r2SCAN run on rock-salt CuH finished: average volume per atom = 7.2 A^3/atom; vs lab value: CuH (P63mc): volume 8.36 Å³/atom (diffraction)
r2SCAN run on LuScTa2N4O2 (No. 42) finished: average volume per atom = 12.0 A^3/atom
r2SCAN run on Fe2ScO (I41/amd), on the lattice of Fe2InO finished: magnetic moment = 0.00 μ_B/atom
rVV10 run on CH4N2Se (No. 18) finished: average volume per atom = 11.8 A^3/atom